DFT results

At the DFT-PBEsol level, CdS [#59] shows a calculated E_gap of 1.12 eV. Experiment gives CdS (phase not stated) a band gap of 2.4 eV (bulk crystal). According to DFT-HSE06, a cadmium dopant on an indium site (6-fold site) in In2Ba2O5 [#25] (12.5% Cd doping) has a calculated HOMO-LUMO energy gap ΔEHL of 0.000 eV. According to DFT-r2SCAN, ordered GaAs0.5Sb0.5 [#12] (remark: doubtful: the k-mesh, or the interpolation on it, may be too coarse) has a lattice constant a of 6.674 Å and a b lattice parameter of 3.814 Å. At the WC level, InAu2Zr3 [#123] shows a density of states N(E) averaged over approximately EF ± 0.4 eV of 0.908 states/eV per atom. At the DFT-r2SCAN level, Sb substituting for Se (site 3 of 3) in a sheet of In4Se3S (1 in 12) shows a net spin magnetization integrated over the cell of 1 Bohr magnetons and a largest local magnetic moment (spin contribution) of 0.283 Bohr magnetons. According to DFT-HSE06, RaBa3Te4 [#221] has a VRH shear modulus G of 17.18 GPa, an aggregate Young's modulus Y (VRH) of 43.22 GPa, a formation energy referenced to the Fm-3m phases of RaTe and BaTe of 5.075 meV/atom, a ν (Hill average) of 0.258, a polycrystalline longitudinal sound velocity of 3.141 km s⁻¹ and a polycrystalline transverse sound velocity of 1.795 km s⁻¹. According to DFT-PBEsol, Pb2Pd6Sc [#189] has an enthalpy of formation of -0.42 eV/atom. At the MACE-MPA-0 (machine-learned potential) level, MnRh2Sb [I4/mmm] shows an average volume per atom of 15.8 A^3/atom. According to MS1, a molybdenum dopant on a tantalum site in WC-type TaN (on 1 of 18 sublattice sites) has a density of states N(E) averaged over approximately EF ± 0.4 eV of 0.079 states/eV per atom. According to DFT-HSE06, ordered Ba0.5Ca0.5As [#187] has a calculated E_gap of 0.54 eV. At the SG4 level, Pd2CaSrO6 [#38] shows a polycrystalline transverse sound velocity of 3.409 km s⁻¹ and a Debye temperature (elastic) of 500.2 K. At the PET-OMat-S (machine-learned potential) level, a neutral palladium-on-silicon antisite (site 3 of 4) in NiPdHf2Si4 [#6] (supercell size: 32 atoms, reference: pure elements) shows an energy of formation of 0.43 eV. According to DFT-PBEsol, a tin dopant on a germanium site (9-fold site) in CoWGe [#157] (on 1 of 9 sublattice sites) has a substitution energy of 1.46 eV. According to DFT-r2SCAN, Ag5Se [P-62m] has a density of states N(E) averaged over approximately EF ± 0.2 eV of 0.186 states/eV per atom. According to DFT-HSE06, Ga4BNP4 [Cm] has a separation of the closest pair of atoms of 1.549 Å. At the DFT-r2SCAN level, tin at a substitutional site (6-fold site) in alpha-B [#166] (on 1 of 48 sublattice sites) shows a lattice constant a of 4.983 Å, a cell parameter along the c axis of 12.86 Å, a mean dopant-site bond length (CN = 6) of 2.147 Å and a ΔV/V (per-atom volumes) of 5.362 %. At the SOGGA level, a neutral Bi vacancy (site 3 of 4) in CdGa4Bi4S [Cm] (30-atom cell, from the pure elements) (remark: doubtful: it includes the strain energy of another functional's geometry) shows an energy of formation of 1.73 eV. At the DFT-PBEsol level, a neutral Ir vacancy (next to 8 Ir and 4 Pt) in FeIr6Pt [P4/mmm] (32-atom cell, from the pure elements) shows an energy of formation of 1.17 eV. According to DFT-r2SCAN, InRh2VNb [#107] has a crystallographic density Dx of 9.731 g/cm3, an average nearest-neighbor distance of 2.662 Å, an average distance from V to its 8 nearest neighbors of 2.646 Å and an average distance from Nb to its 8 nearest neighbors of 2.723 Å. At the DFT-HSE06 level, a (010)-oriented surface of Cu2BaP4 [#70] (10.0-Å-thick slab) (remark: doubtful: it includes the strain energy of another functional's geometry) shows a specific surface energy of 0.70 J/m^2. According to HISS, a (010)-oriented surface of TeO2 [#46] (13.1-Å-thick slab) has a calculated direct gap Eg,dir of 4.401 eV. In experiments on bulk TeO2 (alpha-TeO2 (paratellurite), P41212), the smallest direct gap is 3.79 eV (powder, diffuse reflectance spectroscopy). According to DFT-r2SCAN, an iron dopant on an aluminum site (4-fold site) in Al2Zr2Hf2C5 [#8] (on 1 of 6 sublattice sites) has a substitution energy of 2.25 eV. According to DFT (LDA), Cd4Mg2S4TeSe [#8] has a conduction-band effective mass of 0.11 m_e. According to DFT-r2SCAN, a (110)-oriented surface of Pd3CoFe2 [#123] (11.2-Å-thick slab) has a magnetic moment of 1.59 μB per atom.